Simulation summary

Compound	Symmetry	Case	Theory	Remark	Calculated electronic band gap [eV]	measured
B2 SrCd	-	+2.25% [001]/[110] shear strain	RPBE	-	0.00	-
B1 PbS	-	-	mBJ	-	1.02	band gap 0.42 eV (NaCl type)
trigonal PdTe$_2$	P$\bar{3}$m1	-	revPBE	-	0.00	band gap 0 eV (C6, a metal, no gap)
trigonal Cd$_2$MgS$_3$	P3m1	-	GW (G0W0 from PBE)	-	2.66	-
rhombohedral LaHg	R$\bar{3}$m	-	DFT-LDA	-	0.00	-
rhombohedral RbTlO$_2$	R$\bar{3}$m	-	PBE0@PBE	-	2.73	-
cubic perovskite CsCaF$_3$	-	-	GW (G0W0 from PBEsol)	-	10.43	-
wurtzite SiGe	P63mc	-	rSCAN	-	0.66	Si0.5Ge0.5 (alloy, amorphous): optical gap 1.45 eV (film, hydrogenated a-Si,Ge:H, about 50 at.% Ge, glow discharge, Tauc plot)
tetragonal GeS$_2$	I$\bar{4}$2d	-	HSE06@PBE	-	3.49	GeS2 (phase not stated): band gap 3.4 eV
2H-LiNbS$_2$	-	ε_[0001] = -1.5%, uniaxial	GW (G0W0 from PBE)	-	1.05	-
rock-salt CaS	-	ε_[001] = +1%, uniaxial	GW (G0W0 from PBE)	-	4.10	unstrained CaS (Fm-3m): band gap 4.4 eV (indirect)
perovskite KTaO$_3$	-	6 GPa	DFT-LDA	-	2.15	KTaO3 (Pm-3m) at ambient pressure: band gap 3.5 eV (powder, diffuse reflectance)
MgO	Fm-3m	-	GW (G0W0 from PBE)	-	7.16	band gap 8.0 eV (NaCl type)
hexagonal Li$_3$P	-	+2% equibiaxial strain in (11$\bar{2}$0)	GW (G0W0 from PBE)	-	1.43	-
wurtzite ZnS	P6$_3$mc	ε_[0001] = -3%, uniaxial	HSE06@PBE	-	3.53	unstrained ZnS (2H, P63mc): band gap 3.91 eV (2 K, gap at Gamma)
trigonal TiMoN	P3m1	-	RPBE	-	0.00	-
rhombohedral AgTaO$_3$	R$\bar{3}$c	-	HSE06@PBE	-	3.74	-
ScAuGe	F-43m	-	GW (G0W0 from PBE)	-	0.35	-
LiAg3Br4	Pm-3m	-	HSE06@PBE	-	2.07	-
cubic TiNi$_2$Sn	Fm$\bar{3}$m	-	r2SCAN+rVV10	-	0.00	band gap 0 eV (Heusler, a metal, no gap)
LiZnP	F-43m	at 3 GPa	GW (G0W0 from PBE)	-	1.73	LiZnP (F-43m) at ambient pressure: band gap 2.04 eV (direct)
tetragonal TiTaRu$_2$	P4/mmm	-	WC	-	0.00	-
AlH3	R-3c	-0.75% biaxial strain in the (0001) plane	mBJ	-	4.15	unstrained AlH3 (R-3c): optical gap 3.72 eV (powder, UV-vis diffuse reflectance absorption edge)
ScYAlN3	P3m1	-	GW (G0W0 from PBE)	-	1.03	-
tetragonal ZrHfO$_4$	I4$_1$/a	-	PBE0@PBE	-	6.99	-
cubic BaF$_2$	-	-	B3LYP	-	9.08	band gap 11.0 eV (cubic fluorite)
rhombohedral NaNCSe	R3m	-	GW (G0W0 from PBE)	-	5.46	-
ZnPt	Pm-3m	-	WC	-	0.00	-
rhombohedral GeSiC$_2$	R3m	(0001) biaxial strain, ε$_∥$ = +3%, ε$_⊥$ = 0	MS2	-	0.92	-
GaBAs2	P-4m2	-3.6% uniaxial strain along [110]	DFT (PBE)	doubtful: so small a gap may close between the k-points	0.07	-
3C-SiC	F-43m	-	GW (G0W0 from PBEsol)	-	2.23	band gap 2.23 eV (3C, 300 K)
In2AlN3	P-3m1	-	HSE03	-	2.05	-